VSnSSe3 (Cm) by HSE06+D3(BJ) → ΔH_f -0.64 eV atom⁻¹
Cu5AuGa2 (I4/mmm) by PET-OMAD-S (machine-learned potential) → incompressibility 132 GPa
tetragonal Y6Pd2LiZn3 (No. 107) by r²SCAN → lowest zone-centre optic mode frequency (negative when imaginary) 50.92 cm⁻¹
hexagonal Sc3AlC (No. 194), lattice fixed to that of Sc3AlO by r²SCAN → theoretical energy gap 0.00 eV
D022 VAl3, +1% isotropic strain within the (110) plane by PBEsol+DMFT → theoretical energy gap 0.00 eV
trigonal GeAlSbSe (No. 156) by rev-vdW-DF2 → ΔH_f -0.32 eV atom⁻¹
monoclinic Na2Tl2Se5S (No. 8) by GGA-PBEsol → polycrystalline longitudinal elastic wave velocity v_l 2.406 km s⁻¹, transverse acoustic velocity v_T in polycrystalline form 1.357 km s⁻¹, elastic Debye temperature θ_D 150.9 K
monoclinic LaY2Tl3Se6 (No. 12) by GGA-PBEsol → ΔH_f -1.38 eV atom⁻¹
tetragonal La2NiPd (No. 123) by r²SCAN → ΔH_f -0.47 eV atom⁻¹
rock salt ZnO by evGW0@r2SCAN → theoretical energy gap 2.75 eV [experiment: ZnO (phase not stated): band gap 3.2 eV (probably optical gap)]
TiZn2Sb (I-4m2) by rSCAN → density of states within about 0.2 eV of the Fermi energy 0.479 states/eV per atom, average v_F 4.029 10⁵ m/s
VRu2Zn (P4/mmm) by r2SCAN+SOC → ΔH_f -0.30 eV atom⁻¹
triclinic Ge4RuP4 (No. 1) by PET-MAD-S 1.6 (machine-learned potential) → lowest zone-centre optic mode frequency (negative when imaginary) 129.2 cm⁻¹
Heusler TiCu2Al, -1.5% [110] uniaxial strain by HISS → density of states within about 0.2 eV of the Fermi energy 0.315 states/eV per atom, average v_F 6.818 10⁵ m/s, strain-induced change in total energy 1.706 meV atom⁻¹, uniaxial stress σ (positive in tension) -2.529 GPa
tetragonal Mg2LaZn2 (No. 139), -3% isotropic strain within the (110) plane by vdW-DF2 → density of states within about 0.2 eV of the Fermi energy 0.911 states/eV per atom, average in-plane stress (σ_xx + σ_yy)/2 (tensile > 0) -2.850 GPa
orthorhombic La2Ag3Si (No. 25) by SevenNet-l3i5 (machine-learned potential) → ΔH_f -0.40 eV atom⁻¹
monoclinic Mg3VO4 (No. 13) by r2SCAN+rVV10 → theoretical minimum vertical band gap 2.216 eV
hexagonal KCaScF6 (No. 174) by GGA-PBEsol → total (electronic + ionic) dielectric constant 13.5
tetragonal SiS2, +1.6% (001) biaxial strain, out-of-plane dimension fixed by MS-PBEl → theoretical energy gap 3.95 eV
tetragonal Rb2PoBr6 (No. 87) by r2SCAN0+SOC → theoretical energy gap 3.25 eV
rhombohedral SrZnO2 (No. 166), +1% isotropic strain within the (10-10) plane by r²SCAN → theoretical minimum vertical band gap 3.389 eV [experiment: SrZnO2 (Pnma): band gap 3.95 eV (nanostructure, optical absorption edge)]
rhombohedral Cs3KPb4O6 (No. 146) by r2SCAN+rVV10 → ΔH_f -1.43 eV atom⁻¹
PtS (P42/mmc), +2.25% shear strain between [110] and [001] by PET-MAD-S 1.6 (machine-learned potential) → lowest zone-centre optic mode frequency (negative when imaginary) 106.9 cm⁻¹
monoclinic CaH4O2BrCl (No. 8) by HSE → theoretical minimum vertical band gap 6.176 eV